Calculations on Ag2BaSnS4 (C2/m) (on the lattice of Ag2PbSnS4) with LDA yield a calculated band gap of 0.00 eV. When unstrained Ag2BaSnS4 (orthorhombic, I222) is measured, the band gap is 1.88 eV (single crystal).
Calculations on Pb2ScTaS6 (Pmma, No. 51) with PBE yield an energy of formation of -0.94 eV/atom.
Calculations on CaCo2B2O7 (R3c, No. 161) with PBE+U yield a lattice constant a of 4.982 Å and a lattice constant c of 47.63 Å.
With LDA, we obtain for Hf2SnSiO8 (I-4m2, No. 119) a volume of 11.6 Å³/atom.
With HSE06@PBE, we obtain for Ga2AlN3 (Immm, No. 71) (uniaxially strained by +0.5% along [001]) a calculated smallest direct gap of 2.553 eV. Experiment gives Ga2AlN3 (alloy, P63mc) a band gap of 4.09 eV (film, photoluminescence peak).
Calculations on PbGe5 (P21, No. 4) ((001) biaxial strain, ε_∥ = +2%, ε_⊥ = 0) with PBEsol yield a mean in-plane stress, positive in tension of 2.453 GPa.
With HSE06@PBE, we obtain for PbHgSe2 (R3m, No. 160) a calculated smallest direct gap of 1.106 eV.
With PBE, we obtain for LiScFe2O4 (P4/mmm, No. 123) (P = 6 GPa) a volume of 9.7 Å³/atom.
Calculations on thortveitite-type dicalcium diarsenate with r2SCAN (remark: doubtful) yield a hole mass (harmonic mean over directions) of 2.039 m_e.
Calculations on CuZnSn2O6 (R3, No. 146) with vdW-DF-C09 yield a net moment of 0.10 μB/atom.
With PBE, we obtain for a two-dimensional crystal of GeSSe a mean distance to the nearest neighbour of 2.494 Å, a height between the outermost atoms of 2.914 Å, a lattice constant a of 3.537 Å and a mean distance from the Ge site to its 6 nearest neighbours of 2.510 Å.
Calculations on Pb2ZrSnO6 (Amm2, No. 38) (biaxially strained by -2% in the (100) plane) with PBEsol (remark: doubtful) yield a hole mass (harmonic mean over directions) of 0.652 m_e.
Calculations on ordered WS0.5Se1.5 (P3m1, No. 156) with PBE+D3(BJ) yield a lattice constant a of 3.245 Å, a lattice constant c of 12.61 Å, a density of 9.196 g/cm³ and a mean distance to the nearest neighbour of 2.493 Å.
Calculations on α-aluminium with PBEsol yield a density of states within about 0.2 eV of the Fermi level of 0.390 states/eV per atom and a mean Fermi velocity of 15.02 10⁵ m/s.
Calculations on chalcopyrite silver indium disulfide (biaxially strained by +3% in the (110) plane) with PBEsol yield a lattice constant a of 5.799 Å, a lattice constant c of 11.67 Å, a density of 4.865 g/cm³, a mean distance to the nearest neighbour of 2.503 Å, a shortest distance from S to its first shell of neighbours of 2.491 Å and a longest distance from S to its first shell of neighbours of 2.539 Å. Measurements on unstrained AgInS2 (chalcopyrite, I-42d) find a = 5.836, c = 11.179 Å and a density of 5 g/cm³ (X-ray).
Calculations on Ti5C2N3 (I4/mmm, No. 139) (biaxially strained by +1% in the (110) plane) with PBEsol yield a volume of 9.7 Å³/atom.